Simulation summary

crystal & space group & case & functional & V/N [A^3/atom] & experiment \\
\hline
TiO2 (titanium oxide) & No. 154 & - & rigid-ion Morse (force field) & 19.2 & TiO2 (P42/mnm): volume 10.41 Å³/atom (diffraction) \\
GaAlSb2 & R3m & +2% biaxial strain in the (0001) plane & PBEsol & 29.8 & - \\
GeGa2Te4 & No. 119 & - & PBE & 28.6 & - \\
CsFe2F5 (cesium iron fluoride) & No. 15 & - & PBE+U & 17.5 & - \\
Cd3ZnS4 (cadmium zinc sulfide) & No. 215 & - & PBE+D3(BJ) & 23.5 & - \\
Na2FI & No. 166 & - & PBEsol & 22.0 & - \\
calcite-type LuBO3 & - & - & PBE & 11.6 & volume 11.31 Å³/atom (diffraction) \\
AgCuSnSe3 (silver copper tin selenide) & No. 8 & under uniaxial strain of -0.75% in the [100] direction & PBEsol & 24.7 & - \\